Calculations on InCuMg₂Se₄ (No. 1) (P1 ordering, 50% unlike pairs) with LDA (remark: doubtful: it includes the strain energy of another functional's geometry) yield a heat of formation of -0.76 eV atom⁻¹.
Calculations on AlAg₈ (No. 12) with TM (remark: doubtful) yield a N(E) within ~0.2 eV of EF of 0.247 states/eV per atom.
Calculations on lithium oxide (No. 62) (+1.5% [001] uniaxial strain) with PBEsol (remark: doubtful) yield a directional harmonic mean hole mass ⟨1/mh*⟩⁻¹ of 1.501 mₑ.
Calculations on Ba3Ta2CrO9 (P-3m1) with PBEsol yield a magnetic moment of 0.13 μB/atom.
With LDA, we obtain for scandium thiophosphate (No. 2) (-0.75% biaxial strain parallel to (001)) a conduction-band effective mass of 0.96 mₑ.
Calculations on AlYBaO₄ (No. 107) with PBEsol yield a computed direct gap Eg,dir of 3.237 eV.
Calculations on Ir₃Ba₂O₈ (No. 12) (+1.2% biaxial strain parallel to (001)) with r2SCAN yield a longest center-to-vertex distance in the Ir coordination polyhedron of 2.108 Å and a perpendicular strain ε⊥ along the (001) normal of -1.201 %.
Calculations on rock-salt ZnS (Fm-3m) (-2.4% biaxial strain in the (001) plane, other dimensions held) with r2SCAN yield a N(E) within ~0.2 eV of EF of 0.079 states/eV per atom, an energy relative to the unstrained structure of 14.58 meV/atom and a mean in-plane stress (negative in compression) of -6.332 GPa.
With MACE-MPA-0 (machine-learned potential), we obtain for Ti2TlN (R3m) a B0 of 143 GPa.
With PBEsol, we obtain for GaMg₅Mn₂ (No. 55) a V/N of 17.8 Å3/atom.
With PBEsol+SOC, we obtain for MnAgO₂ (No. 2) a magnetic moment of 0.00 μB/atom.
With PBEsol, we obtain for GaCoFe (No. 156) a V/N of 11.2 Å3/atom.
Calculations on In₂Pd₆Sc (No. 189) with r2SCAN yield a N(E) within ~0.2 eV of EF of 0.388 states/eV per atom, a Voigt–Reuss–Hill shear modulus of 36.29 GPa, a VRH Young's modulus of 100.0 GPa, a C11 of 213.5 GPa, a C12 of 130.7 GPa and a C13 of 103.2 GPa.
Calculations on Zn₂Cd₃MgSe₆ (No. 8) (-1.5% biaxial strain parallel to (001)) with PET-OMat-S (machine-learned potential) yield an energy relative to the unstrained structure of 2.721 meV/atom and a mean in-plane stress (negative in compression) of -1.069 GPa.
Calculations on V₂ZrC (No. 63) (-1.2% biaxial strain parallel to (010)) with PET-OMat-S (machine-learned potential) yield a V/N of 12.8 Å3/atom.
With HSE06, we obtain for Ca6Ga2O (Fm-3m) a heat of formation of -0.80 eV atom⁻¹.
Calculations on Ge₂SiN₄ (No. 122) (+1% [001] uniaxial strain) with PBEsol yield a computed direct gap Eg,dir of 2.683 eV.
Calculations on HfTe2I2 (P-1) with HSE06+D3 yield a V/N of 35.5 Å3/atom.
With WC, we obtain for Ag2Li2TiS4 (I-42m) (+2% uniaxial strain along [001]) an energy relative to the unstrained structure of 0.785 meV/atom and a tension-positive uniaxial stress of 0.647 GPa.
With PBEsol, we obtain for Ir₆FeHf (No. 225) (at the lattice parameters of HfTaIr₆) a magnetic moment of 0.35 μB/atom.
Calculations on Cd₃MgTeSe₃ (No. 160) with MACE-MPA-0 (machine-learned potential) yield a lowest zone-center optical phonon frequency (negative if imaginary) of 36.44 cm^-1.
Calculations on SnInO₃ (No. 162) (-2.4% biaxial strain parallel to (0001)) with PBEsol+D3 yield a V/N of 16.8 Å3/atom.
Calculations on Mg₂BO₃F (No. 167) with r2SCAN yield a Voigt–Reuss–Hill shear modulus of 19.36 GPa, a VRH Young's modulus of 53.74 GPa, a C11 of 163.1 GPa, a C12 of 68.41 GPa and a C13 of 54.11 GPa.
Calculations on Pb₂HfCaO₆ (No. 99) with SCAN yield a heat of formation of -2.32 eV atom⁻¹.
Calculations on Rh₃Li₂NaSe₆ (No. 148) with HSE06 yield a V/N of 18.8 Å3/atom.
With SOGGA11, we obtain for SnZnCu₄ (No. 2) a N(E) within ~0.2 eV of EF of 0.255 states/eV per atom.
With PBEsol, we obtain for RbPH (No. 1) (at the lattice parameters of CsPH) a B0 of 6 GPa.
With r2SCAN, we obtain for Ni₂PtCo₃ (No. 141) (+2.4% biaxial strain parallel to (001)) a magnetic moment of 1.26 μB/atom.
Calculations on L12 Ni3Sn (Pm-3m) (-1.2% uniaxial strain along [001]) with MS-B86bl yield a V/N of 12.5 Å3/atom. In experiments on unstrained Ni3Sn (Pm-3m), the volume is 13.03 Å³/atom (diffraction).
With PBEsol, we obtain for MgHgSeTe (No. 156) a heat of formation of -0.55 eV atom⁻¹.
With HSE06, we obtain for ScBi (Pm-3m) a computed VBM–CBM gap of 0.00 eV.
With rVV10, we obtain for CH₈N₄O₄Te (No. 2) (+2% (100) biaxial strain, out-of-plane dimension fixed) (remark: doubtful) a directional harmonic mean hole mass ⟨1/mh*⟩⁻¹ of 3.115 mₑ.